## cubic tin dioxide in Pa-3, Mg(Sn) defect, 1 in 16
DFT (r2SCAN) results
lattice constant a: 5.100 Å
mean distance from the doped site to its 6 nearest neighbours: 2.101 Å
change in volume per atom: -0.063 %

## trigonal magnesium orthosilicate in P-3m1, Sc(Mg) defect (site 1 of 2), 1 in 8
DFT (r2SCAN) results
lattice constant a: 6.030 Å
lattice constant c: 4.757 Å
mean distance from the doped site to its 6 nearest neighbours: 2.265 Å
change in volume per atom: 3.214 %

## MgSc2HfO6 in R3, In substituting for Hf, 1 in 4
DFT (r2SCAN) results
lattice constant a: 5.320 Å
lattice constant c: 14.24 Å
mean distance from the doped site to its 6 nearest neighbours: 2.178 Å
change in volume per atom: 0.587 %

## trigonal AuIn2 in P31m, Pd(Au) defect (site 1 of 2), 1 in 9
DFT-PBEsol results
lattice constant a: 7.611 Å
lattice constant c: 3.889 Å
mean distance from the doped site to its 9 nearest neighbours: 2.836 Å
change in volume per atom: -1.094 %

## trigonal lanthanum fluoride in P-3c1
hybrid DFT (HSE06) results
lattice constant a: 7.200 Å
lattice constant c: 7.354 Å
measured: a = 7.186, c = 7.352 Å (tysonite, 288 K)

## tetragonal LaPt2ZnSi in P4/nmm
DFT (r2SCAN) results
lattice constant a: 4.239 Å
lattice constant c: 10.47 Å
density: 10.99 g/cm³
mean distance to the nearest neighbour: 2.621 Å
shortest distance between two atoms: 2.416 Å

## GaAlS3 in Pnma
DFT (r2SCAN) results
lattice constant a: 9.843 Å
lattice constant b: 3.572 Å
lattice constant c: 11.88 Å

## tetragonal TiNb2Pt in P42/mmc, Fe(Pt) defect, 1 in 8
DFT (r2SCAN) results
lattice constant a: 5.115 Å
lattice constant c: 5.110 Å
mean distance from the doped site to its 12 nearest neighbours: 2.807 Å
change in volume per atom: -0.824 %

## hexagonal Hf3Ir2Au3 in P-62m
DFT (r2SCAN) results
lattice constant a: 7.305 Å
lattice constant c: 3.162 Å

## monoclinic In2GaP3 in Cm
DFT (r2SCAN) results
lattice constant a: 15.06 Å
lattice constant b: 4.056 Å
lattice constant c: 9.738 Å
β of the conventional cell: 105.7 °

## Ta3Ti2V2C7 in R-3m, F substituting for C (next to 6 Ta), 4.76% F
DFT (r2SCAN) results
lattice constant a: 3.101 Å
lattice constant c: 52.36 Å
mean distance from the doped site to its 6 nearest neighbours: 2.431 Å
change in volume per atom: 1.410 %

## PdSe2 in Pbca
DFT-PBEsol results
lattice constant a: 6.138 Å
lattice constant b: 6.141 Å
lattice constant c: 6.141 Å
measured: a = 5.741, b = 5.866, c = 7.691 Å (powder, on the paper's own axes)

## MgGeAs2 in I-42d
hybrid DFT (HSE06) results
lattice constant a: 5.955 Å
lattice constant c: 11.11 Å
density: 4.162 g/cm³
mean distance to the nearest neighbour: 2.480 Å
mean distance from As to its 4 nearest neighbours: 2.525 Å

## RhSn2 in I4/mcm, Sc substituting for Rh, 1 in 8
DFT-PBEsol results
lattice constant a: 6.493 Å
lattice constant c: 5.671 Å
mean distance from the doped site to its 10 nearest neighbours: 2.891 Å
change in volume per atom: 2.909 %

## rhombohedral Zr6RuIn in R-3
DFT (r2SCAN) results
lattice constant a: 8.210 Å
lattice constant c: 8.887 Å
density: 7.328 g/cm³
mean distance to the nearest neighbour: 2.766 Å
shortest distance between two atoms: 2.710 Å

## SnPtS3Te in P3m1
rev-vdW-DF2 results
lattice constant a: 3.667 Å
lattice constant c: 11.75 Å

## monoclinic sodium hexafluoroferrate in P21/c
DFT (r2SCAN) results
lattice constant a: 5.449 Å
lattice constant b: 5.726 Å
lattice constant c: 9.539 Å

## KTl2TaSe4 in I-42m
DFT (r2SCAN) results
lattice constant a: 7.962 Å
lattice constant c: 8.064 Å

## tetragonal Zr2PdGa in P4/mmm, Al(Ga) defect, 12.5% Al
DFT (r2SCAN) results
lattice constant a: 3.057 Å
lattice constant c: 7.861 Å
mean distance from the doped site to its 12 nearest neighbours: 2.971 Å
change in volume per atom: 0.146 %

## Ca5Ir3O12 in P-62m, Li substituting for Ca (6-fold site), 1 in 10
DFT (r2SCAN) results
lattice constant a: 9.353 Å
lattice constant c: 3.185 Å
mean distance from the doped site to its 6 nearest neighbours: 2.412 Å
change in volume per atom: -0.689 %

## tetragonal VGa3 in I4/mmm, Hg(Ga) defect (site 2 of 2), 1 in 27
DFT (r2SCAN) results
lattice constant a: 3.709 Å
lattice constant c: 8.483 Å
mean distance from the doped site to its 12 nearest neighbours: 2.796 Å
change in volume per atom: 1.417 %

## ZrTaC2 in P3m1
DFT (r2SCAN) results
lattice constant a: 3.234 Å
lattice constant c: 15.90 Å

## orthorhombic BaGd2CoO5 in Immm, Cu(Co) defect, 1 in 4
DFT-PBEsol results
lattice constant a: 3.675 Å
lattice constant b: 5.783 Å
lattice constant c: 11.56 Å
mean distance from the doped site to its 2 nearest neighbours: 1.854 Å
change in volume per atom: 0.406 %

## cubic silicon in Ia-3, C(Si) defect, 1 in 64
DFT (r2SCAN) results
lattice constant a: 6.604 Å
mean distance from the doped site to its 4 nearest neighbours: 2.008 Å
change in volume per atom: -1.893 %